First-principles data

ZrSiO4 (I41/amd) by AFQMC on the volume (with the RPA's size correction and r²SCAN's curve) -> V_0 (AFQMC) 10.85 Å3/atom, AFQMC bulk modulus 230 GPa [expt.: volume = 10.90 Å³/atom (diffraction), bulk modulus = 227.98 GPa (zircon, single crystal, 298 K, adiabatic, Hill average from single-crystal elastic constants, ultrasonic pulse)]
chalcopyrite SnMgP2 by AFQMC on the volume (with the RPA's size correction and r²SCAN's curve) -> V_0 (AFQMC) 24.63 Å3/atom, AFQMC bulk modulus 67 GPa
InZn2AsN4 (I-42m, no. 121) by AFQMC on the volume (with the RPA's size correction) -> V_0 (AFQMC) 12.30 Å3/atom, ΔV/V (AFQMC − DFT) -0.1 %, AFQMC bulk modulus 170 GPa
ThAg2P2 (P-3m1) by AFQMC on the volume (with the RPA's size correction) -> V_0 (AFQMC) 20.95 Å3/atom, ΔV/V (AFQMC − DFT) -0.6 %, AFQMC bulk modulus 89 GPa
Al2GaScO6 (R3, no. 146) by AFQMC on the volume (with the RPA's size correction) -> V_0 (AFQMC) 9.59 Å3/atom, ΔV/V (AFQMC − DFT) 0.5 %, AFQMC bulk modulus 227 GPa
Fr2Te (Fm-3m, no. 225) by AFQMC on the volume (with the RPA's size correction) -> V_0 (AFQMC) 60.63 Å3/atom, ΔV/V (AFQMC − DFT) -0.2 %, AFQMC bulk modulus 11 GPa
InY4N5 (I4/m, no. 87) by AFQMC on the volume (with the RPA's size correction) -> V_0 (AFQMC) 14.21 Å3/atom, ΔV/V (AFQMC − DFT) -0.6 %, AFQMC bulk modulus 174 GPa
chalcopyrite ZnSiN2 by AFQMC on the volume (with the RPA's size correction) -> V_0 (AFQMC) 10.30 Å3/atom, ΔV/V (AFQMC − DFT) 0.7 %, AFQMC bulk modulus 211 GPa